DFT results

[PBEsol] face-centered cubic Pt, under uniaxial strain of +2% in the [001] direction: electronic density of states near the Fermi level (within about 0.2 eV) = 1.780 states/eV per atom, ⟨vF⟩ = 4.318 10⁵ m/s, direction-averaged Drude plasma frequency = 8.858 eV, intraband plasma energy for polarisation parallel to the basal plane = 8.876 eV, unscreened plasma frequency along c = 8.823 eV, ρ × λ (directional average) = 3.472 10⁻¹⁶ Ω m²; vs experiment: unstrained Pt (Fm-3m): plasma energy = 6.6 eV (300 K, infrared Drude fit), plasma energy = 5.15 eV (Drude fit by eye to infrared optical constants); unstrained Pt (fcc, Fm-3m): plasma energy = 5.15 eV (optical)
[optB86b-vdW] AgIn4AlSe8 (P-42m): E_f = -0.52 eV atom⁻¹
[HSE06] TiMo2TaSi4 (Pmm2), under uniaxial strain of +1.5% in the [010] direction: atomic volume = 14.8 Å3/atom
[r2SCAN] B5P3AsSb (R3m) (remark: without LO-TO splitting): top zone-centre optical mode = 809 cm⁻¹